Crystal  Space group  System  expt.  Functional  Remark  Result
NbWC  P4/nmm, tetragonal  -  -  MACE-MPA-0 (machine-learned potential)  -  isotropic shear modulus μ (Hill approximation) 131.5 GPa; Hill Young's modulus EH 344.8 GPa; elastic stiffness coefficient c11 487.3 GPa; elastic stiffness coefficient c12 224.0 GPa; elastic stiffness coefficient c13 211.6 GPa; elastic stiffness coefficient c33 464.4 GPa
LS2 (Li2Si2O5)  Ccc2, orthorhombic  -  volume = 11.23 Å³/atom (293 K, diffraction)  PBEsol  -  V/N 11.4 Å³ per atom
KAlSiO4  P31c, trigonal  -2% (0001) biaxial strain  unstrained KAlSiO4 (P31c): volume = 14.32 Å³/atom (diffraction)  PET-OMat-S (machine-learned potential)  -  V/N 14.5 Å³ per atom
B2 AgZn  -  -  a = 3.16 Å (β', B2, medium-temperature phase)  r2SCAN  -  unit cell dimension a 3.146 Å; density ρ 9.242 g/cm³; avg. NN distance rNN 2.724 Å
RuCo  R-3m  +1.8% shear strain between [11-20] and [1-100]  -  WC  not the ground state  net magnetic moment μ 0.41 Bohr magnetons per atom
BaTiO2S  Pm, monoclinic  uniaxial strain ε = -2.4% along [010]  -  PBE  -  V/N 18.5 Å³ per atom
SnWS2Se2  P3m1, trigonal  constrained to the SnGeS2Se2 lattice  -  rVV10  -  bulk modulus B 34 GPa
IrPdSi2  Pmn21, orthorhombic  -1.5% (001) biaxial strain  -  PET-MAD-S 1.6 (machine-learned potential)  -  V/N 14.2 Å³ per atom